Simulation summary

[PBE0@PBE] BInPSb(112̄0) surface (P3m1), 5.8 Å thick film: calculated band gap = 1.36 eV
[SevenNet-l3i5 (machine-learned potential)] Ba2AlAs (Amm2), (010) surface, 10.2 Å film: surface energy = 0.35 J/m2
[GGA-PBEsol] intermetallic CoNiCu₂(1 1 0) surface (Pmmm), 4.1 Å thick film: mean distance to the nearest neighbour = 2.353 Å, distance between the film's outermost nuclei = 2.132 Å, shortest distance between two atoms = 2.208 Å
[revPBE+D3(BJ)] cadmium(II) chloride (CdCl₂) (R3̄m), isolated sheet, 2L: ionization potential = 7.92 eV
[HSE] magnesium cadmium zinc oxide Mg₃CdZn₂O₆ (P3m1): calculated widest gap near the Fermi level = 2.617 eV, calculated gap between filled and empty levels = 2.617 eV
[GGA-PBEsol] CaO₆PbTiZr (Pm): volume = 13.3 Å³/atom
[PBE+D3(BJ)] yttrium niobium selenide YNbSe₄ (P2/m), isolated sheet, 1L: formation energy = -0.99 eV/atom
[GGA-PBEsol] titanium orthosilicate (TiSiO₄) (Pmn2₁), (1 0 0) surface plane, 8.5 Å thick film: calculated band gap = 2.15 eV
[PET-MAD-S 1.6 (machine-learned potential)] intermetallic Ta₃ZrNb₂Sn₂ (Pmm2): formation energy = -0.16 eV/atom
[PBE+D3(BJ)] Mg2AsI (R3m), neutral As vacancy, 28-atom cell, from the pure elements (remark: doubtful: it includes the strain energy of another functional's geometry): formation energy = 2.69 eV
[DFT-LDA] lead tin oxide PbSnO₂ (P4mm), isolated sheet, 3L (remark: doubtful): ionization potential = 2.53 eV
[PBE0@PBE] gallium indium oxide GaInO₃ (R3̄), (0001) surface plane, 18.8 Å thick film: calculated smallest direct gap = 4.027 eV [experiment: bulk GaInO3 (β-Ga2O3 type, C2/m): band gap = 3.3 eV (approximate)]
[PBE0@PBE] indium monoselenide (InSe), isolated sheet: calculated band gap = 3.07 eV
[r²SCAN] wurtzite gallium(III) phosphide(101̄0) surface (P6₃mc), 6.7 Å thick film: ionization potential = 5.60 eV [experiment: GaP (F-43m): ionisation energy = 6.01 eV]
[r²SCAN] B2 AgLi(1 1 0) surface, 4.4 Å thick film: work function = 3.33 eV
[HSE] Sr3MgIrO6 (R-3c): magnetic moment = 0.09 μB/atom
[rVV10] alpha-germanium monoselenide, isolated sheet, 3L: electron affinity = 3.81 eV [experiment: GeSe (Pnma): electron affinity = 4.27 eV (ionisation energy less the band gap)]
[optB88-vdW] NbWS2Se2 (P-6m2), neutral Se-on-W antisite, 24-atom cell, from the pure elements (remark: doubtful: it includes the strain energy of another functional's geometry): formation energy = 5.89 eV
[SevenNet-l3i5 (machine-learned potential)] GeO₈Si₂Sn (P1): volume = 16.5 Å³/atom
[r²SCAN] epsilon-tungsten semicarbide: density of states within about 0.4 eV of the Fermi level = 0.527 states/eV per atom
[GGA-PBEsol] rubidium potassium gallium hydride RbKGa₂H₈ (Cmmm): volume = 12.1 Å³/atom
[r²SCAN] beta-molybdenum diboride (R3̄m), neutral B vacancy (site 1 of 2), supercell size: 24 atoms, chemical potential limit: Mo-rich: formation energy = 2.11 eV
[HSE06@PBE] indium gallium aluminum oxide InGa₂AlO₆ (R3): calculated widest gap near the Fermi level = 4.004 eV, calculated gap between filled and empty levels = 4.004 eV
[PET-MAD-S 1.6 (machine-learned potential)] ordered Hf₀.₈Ti₀.₂C (C2/m): bulk modulus = 221 GPa